[PET-OMat-S (machine-learned potential)] Al₂BiO₆Sc in P3̄m1, trigonal: bulk modulus = 173 GPa
[PET-OMAD-S (machine-learned potential)] In₅N₆Sc in Cm, monoclinic: shear modulus (Hill average) = 47.21 GPa, Young's modulus (Hill average) = 126.6 GPa
[MACE-MPA-0+D3(BJ) (machine-learned potential)] Br₂H₂K₂Sr in P4/mmm, tetragonal: lowest optical phonon at the zone centre (negative if imaginary) = 31.57 cm⁻¹
[r²SCAN] CoCuAl2 in P4/mmm: magnetic moment = 0.2 μB per atom
[r²SCAN] nickeline (AsNi): density of states within about 0.2 eV of the Fermi level = 0.488 states/eV per atom
[PBE] BiCl₆Li in R3̄, rhombohedral, +2% axial strain in the [0001] direction: volume = 27 Å³ per atom
[GLLB-SC] anti-Ruddlesden-Popper Ca₄OSb₂, +1.6% biaxial strain parallel to (001), zero out-of-plane strain: electron effective mass = 0.27 electron masses
[PBEsol] ordered Sr₀.₂₅Ca₀.₇₅F₂ in Pm3̄m, cubic, uniaxial strain ∥ [111]: +3%, transverse dimensions constant: mean distance to the nearest neighbour = 2.385 Å, shortest distance from F to its first shell of neighbours = 2.376 Å, longest distance from F to its first shell of neighbours = 2.861 Å
[PBE] CrMoO₆ in P4/n, tetragonal (remark: doubtful): formation energy = -1.7 eV per atom
[PET-OMat-S (machine-learned potential)] Cu₃Ir₃V₂ in P4̄m2, tetragonal: shear modulus (Hill average) = 81.43 GPa, Young's modulus (Hill average) = 217.2 GPa, elastic constant C11 = 288.2 GPa, elastic constant C12 = 188.0 GPa, elastic constant C13 = 171.6 GPa, elastic constant C33 = 317.4 GPa
[LDA] BiGaSe₂Te in P3m1, trigonal, under 1.5 GPa: density of states within about 0.4 eV of the Fermi level = 0.238 states/eV per atom
[r²SCAN] Ta2AsP in Imm2, -3% biaxial strain in the (001) plane: longest distance from As to its first shell of neighbours = 2.601 Å, strain normal to the (001) plane = 3.088 %
[PBEsol] Ca₃O₄Zn in R3̄m, rhombohedral (remark: doubtful: it includes the strain energy of another functional's geometry): formation energy = -2.6 eV per atom
[rigid-ion Morse (force field)] ordered Sn₀.₂₅Si₀.₇₅O₂ in P2/m, monoclinic, -0.75% axial strain in the [001] direction: volume = 9 Å³ per atom
[EAM (force field)] Al₅Cu₆ in C2/c, monoclinic, +1% equibiaxial strain in (001): energy relative to the unstrained cell = 1.526 meV/atom, mean in-plane stress, positive in tension = 1.577 GPa
[PW91] InNi₂Sb in Immm, orthorhombic, under 8 GPa: density of states within about 0.2 eV of the Fermi level = 0.515 states/eV per atom, mean Fermi velocity = 4.757 10⁵ m/s
[LAK] In2BAlN4 in I-4: theoretical smallest direct gap = 2.144 eV
[PET-OMat-S (machine-learned potential)] N₃Nb₂Ti in P3̄m1, trigonal: formation energy = -1.2 eV per atom
[PBE] La2GaAlO6 in P4/mmm: volume = 12 Å³ per atom
[PBE] MgZnO2 in R-3m, +4.5% uniaxial strain along [0001]: lattice constant a = 3.015 Å, lattice constant c = 15.48 Å, density = 4.974 g/cm³, mean distance to the nearest neighbour = 2.153 Å, shortest distance from Mg to its first shell of neighbours = 2.139 Å, longest distance from Mg to its first shell of neighbours = 2.139 Å
[Vashishta (force field)] β-CSi: energy relative to the P63mc structure = -9.62 meV/atom
[PBE+D3(BJ)] SSeSn in Cm, monoclinic, -2.4% equibiaxial strain in (100): volume = 24 Å³ per atom
[LDA] HfO₈TiZr₂ in P1, triclinic: lattice constant a = 5.000 Å, lattice constant b = 5.088 Å, lattice constant c = 5.181 Å, density = 6.856 g/cm³, mean distance to the nearest neighbour = 2.005 Å, longest distance from Zr to its first shell of neighbours = 2.229 Å
[rigid-ion Morse (force field)] MgO₆Zn₅ in P3m1, trigonal, +2% biaxial strain parallel to (0001), zero out-of-plane strain: energy relative to the unstrained cell = 9.372 meV/atom, mean in-plane stress, positive in tension = 6.109 GPa
[rev-vdW-DF2] MoSSeTe₂W in P3m1, trigonal, +1% equibiaxial strain in (0001): volume = 22 Å³ per atom
[PBEsol] SrZn2Sb2 in P-3m1, -3% uniaxial strain along [11-20]: volume = 26 Å³ per atom; vs experiment: unstrained SrZn2Sb2 (P-3m1): volume 27.06 Å³/atom (diffraction)
[PBEsol] MoOS in Cmmm, orthorhombic: volume = 14 Å³ per atom
[r²SCAN] ScB2N3 in C2/m (remark: doubtful: so small a gap may close between the k-points): theoretical band gap = 0.1 eV
[B3LYP] Mg4SeTe3 in Cm: theoretical smallest direct gap = 3.278 eV
[PBE0] ordered Hf₀.₅Ti₀.₅O₂ in Pmmm, orthorhombic, +0.75% axial strain in the [010] direction: theoretical smallest direct gap = 4.188 eV
[PBE] CN₂Ta₂Ti in Pm, monoclinic: density of states within about 0.2 eV of the Fermi level = 0.375 states/eV per atom
[LDA+SOC] B₃P₂Sb in P3m1, trigonal (remark: doubtful: it includes the strain energy of another functional's geometry): formation energy = 0.0 eV per atom